Calculated properties

Q: What does PBEsol, from the optical spectrum give for TiNiSi-type LaPdSn (wavelength: 800, thickness: 10)?
A: The plasma frequency of the Drude term is 2.80 eV.

Task: estimate the r2SCAN result for orthorhombic barium lutetium oxide BaLu₂O₄ [Pnma].
Answer: static dielectric constant ε_0 17.4

Task: estimate the r2SCAN result for hexagonal terbium manganese germanide TbMn₆Ge₆ [P6/mmm].
Answer: bulk modulus B 133 GPa

Task: estimate the r2SCAN result for hexagonal niobium(II) sulfide [P6̄m2].
Answer: r2SCAN electron-phonon resistivity at 300 K in the lowest-resistivity direction, including any SOC correction 12.98 uOhm cm

Task: estimate the r2SCAN result for the (51-2) surface of AgMgGaTe3 [Cm].
Answer: surface energy 0.30 J/m^2

Q: What does PBEsol, with HSE06's band energies give for AgZn2InS4 [I-4] (carriers: electrons)?
A: The acoustic-mode share of the resistance to electron transport, to the nearest 5 percent is 0.00 % and the HSE06 electron DOS effective mass is 0.19 m0.

Task: estimate the r2SCAN result for orthorhombic Mn₅SiC [Cmcm].
Answer: cell volume per atom 11.2 Å³/atom
Measurements on Mn5SiC (Cmc21) find a volume of 11.16 Å³/atom (diffraction).

Task: estimate the r2SCAN+rVV10 result for Ba2InPb [Amm2].
Answer: E_form -0.69 eV/atom

Task: estimate the derived from AMSET without the carriers' screening of phonons (r2SCAN's bands fitted to HSE06's, with spin-orbit coupling), and from the phonons' Boltzmann equation (r2SCAN) result for tetragonal yttrium vanadate [I4₁/amd] (temperature: 900, bands: hse06, carriers: electrons, doping: 19).
Answer: n-type zT_max at 900 K with κ_lat extrapolated from 300 K 0.066

Task: estimate the r2SCAN result for the orthorhombic lithium hafnium nitride LiHf₂N₃(010) surface [Cmcm].
Answer: surface energy 1.42 J/m^2

Q: What does the Boltzmann equation for a metal (on r2SCAN's electron-phonon coupling, with PBEsol's spin-orbit correction) give for orthorhombic cobalt palladium telluride CoPd₂Te₂ [Ibam]?
A: The electronic mean free path ℓ at T = 300 K from r²SCAN, with any spin–orbit coupling correction included is 12.0 nm, the phonon-limited electrical resistivity at 300 K is 22.02 uOhm cm, the ρ(300 K) for 8 nm × 8 nm wire (r2SCAN, SOC-corrected where applicable) is 28.4 uOhm cm, the r2SCAN Drude scattering time τ of electrons at 300 K, including any SOC correction is 22.7 fs, the r2SCAN electrical resistivity anisotropy ratio (max/min, including any SOC correction) is 1.50 and the r2SCAN electron-phonon resistivity at 300 K in the lowest-resistivity direction, including any SOC correction is 17.33 uOhm cm.

Task: estimate the r2SCAN result for tetragonal copper aluminum silicide Cu₂AlSi₂ [P4/nmm].
Answer: net magnetization 0.00 Bohr magnetons per atom

Q: What does r2SCAN give for monoclinic thallium yttrium telluride TlY₅Te₅ [Cm]?
A: The net magnetization is 0.00 Bohr magnetons per atom.

Task: estimate the r2SCAN result for the tetragonal intermetallic Ni₂PtGa(221) surface [P4/mmm].
Answer: surface energy 1.81 J/m^2

Q: What does r2SCAN give for defect chalcopyrite cadmium selenogallate [I4̄]?
A: The bulk modulus B is 38 GPa.
In the lab, it shows a bulk modulus of 41.5 GPa (experimental value quoted from Grzechnik et al.).

Task: estimate the r2SCAN result for K2CuSb [Cmcm].
Answer: shear modulus 9 GPa and Young's modulus E 23 GPa

Task: estimate the Meep, on r2SCAN+D4 result for rhombohedral Bi₄Se₂S [R3̄m].
Answer: wire grid polarizer contrast ratio at 248 nm 20.4 dB and optical transmission through the wire-grid polarizer (WGP) at 248 nm 52 %

Task: estimate the r2SCAN result for Sc6Zr2O [P-3m1].
Answer: net magnetization 0.00 Bohr magnetons per atom

Q: What does r2SCAN give for Ba2YInSe5 [Cmc21]?
A: The lattice thermal conductivity κ_a at 300 K from r2SCAN BTE calculations is 2.60 W/mK, the b-axis lattice thermal conductivity at 300 K from the Boltzmann transport equation with r2SCAN is 0.84 W/mK, the κ_L,c(300 K) from DFT (r2SCAN) + phonon BTE is 1.13 W/mK, the phonon mean free path at 50% cumulative lattice thermal conductivity at 300 K (BTE, r2SCAN) is 19.9 nm, the mean κ_lat at 300 K with no phonon–isotope scattering (r2SCAN phonon BTE) is 1.54 W/mK and the r2SCAN BTE 4ph share of heat-carrying phonon scattering at T = 300 K is 7.5 %.

Q: What does r2SCAN give for rhombohedral intermetallic Fe₈Al₃ [R3̄m]?
A: The E_form is -0.14 eV/atom.

Task: estimate the PBEsol result for the chalcopyrite ZnGeSb₂(211) surface.
Answer: surface energy 0.60 J/m^2

Task: estimate the r2SCAN result for orthorhombic scandium iron boride ScFeB₄ [Pbam].
Answer: E_form -0.64 eV/atom

Q: What does DD-RSH-CAM with spin-orbit coupling give for 4H-ZnS [P63mc]?
A: The calculated E_g is 4.09 eV.
Measurements on ZnS (P63mc) find a band gap of 3.85 eV (4H).

Task: estimate the r2SCAN result for orthorhombic ordered Rb₀.₂₅Na₀.₇₅Hg [Pmma].
Answer: bulk modulus B 15 GPa